DFT results

Calculations on BaAg₂Ge₃ (P6/mmm) with HSE06 hybrid DFT yield a formation enthalpy of -0.16 eV atom⁻¹.
With r²SCAN+D3(BJ), we obtain for C₁₂Cl₈N₄Se₂ (C2/m) a formation enthalpy of 0.26 eV atom⁻¹.
With MACE-MPA-0 (machine-learned potential), we obtain for Co4Au5In (P4/mmm) a formation enthalpy of 0.25 eV atom⁻¹.
Calculations on K2CdSiTe4 (Fmm2) with DFT-LDA (remark: doubtful: it includes the strain energy of another functional's geometry) yield a formation enthalpy of -0.57 eV atom⁻¹.
With MACE-MPA-0 (machine-learned potential), we obtain for Ge₃Si₄C₅ (P3m1) a formation enthalpy of 0.59 eV atom⁻¹.
With DFT (PBEsol), we obtain for IrGa (P6₃/mmc) a formation enthalpy of -0.12 eV atom⁻¹. When IrGa (Pm-3m) is measured, the formation enthalpy is -86.6 kJ/mol, or -0.449 eV per atom (give or take 0.019, by direct synthesis calorimetry).
Calculations on V₂Sn₃S₆Se₄ (P3m1) with rev-vdW-DF2 yield a formation enthalpy of -0.54 eV atom⁻¹.
Calculations on Ni₂Cu₄Al₉ (P-3m1) with r2SCAN meta-GGA yield a formation enthalpy of -0.37 eV atom⁻¹.
Calculations on RhInCu₂ (Pmm2) with WC yield a formation enthalpy of 0.03 eV atom⁻¹.
Calculations on Ru3RhNiAl5 (P4mm) with r2SCAN meta-GGA yield a formation enthalpy of -0.83 eV atom⁻¹.
With RPA@r²SCAN, we obtain for PtP₂O₂ (R-3m) a formation enthalpy of 0.05 eV atom⁻¹.
With SG4, we obtain for Ti₄SnSe₆Te₄ (P3m1) (remark: doubtful: it includes the strain energy of another functional's geometry) a formation enthalpy of -0.79 eV atom⁻¹.
Calculations on Zr₂Ti₂Si₃GeTe₄ (Pm) with DFT (PBEsol) yield a formation enthalpy of -0.77 eV atom⁻¹.
Calculations on Ti₅Al₂C₃ MAX phase with DFT (PBEsol) yield a formation enthalpy of -0.81 eV atom⁻¹.
Calculations on Sc₇Ge₂Te₂ (Imm2) with r²SCAN-L (remark: doubtful: it includes the strain energy of another functional's geometry) yield a formation enthalpy of -0.85 eV atom⁻¹.
With HSE06 hybrid DFT, we obtain for KLiSeO₄ (Imm2) (Imm2 ordering) (remark: doubtful: it includes the strain energy of another functional's geometry) a formation enthalpy of -1.15 eV atom⁻¹.
With MACE-MPA-0 (machine-learned potential), we obtain for Nb8Ni (I4/mmm) a formation enthalpy of -0.03 eV atom⁻¹.
With SCAN, we obtain for NaPbCoH₆ (F-43m) a formation enthalpy of -0.06 eV atom⁻¹.
With OFR2, we obtain for MgSn2ZnTe4 (P2/m) (remark: doubtful: it includes the strain energy of another functional's geometry) a formation enthalpy of -0.38 eV atom⁻¹.
With HSE06+D3(BJ), we obtain for CBrN (I4mm) (remark: doubtful: it includes the strain energy of another functional's geometry) a formation enthalpy of 0.43 eV atom⁻¹. Experimentally, CBrN (Pmmn) has a formation enthalpy of 33.58 kcal/mol, or 0.4854 eV/atom (298 K).
With DFT (PBEsol), we obtain for Ag7AuCd2Sb (Cm) a formation enthalpy of -0.05 eV atom⁻¹.
Calculations on YCrNi₆ (P4/mmm) with N12 (remark: doubtful: it includes the strain energy of another functional's geometry) yield a formation enthalpy of -0.09 eV atom⁻¹.
Calculations on BaO₆Br₂ (C2/c) with DFT (PBEsol) yield a formation enthalpy of -0.83 eV atom⁻¹. When BaO6Br2 (C2/c) is measured, the formation enthalpy is -752.7 kJ/mol (compiled standard thermochemical table).
Calculations on Mn3Fe2Pt (P3m1) with PET-OMat-S (machine-learned potential) (remark: not the ground state) yield a formation enthalpy of 0.05 eV atom⁻¹.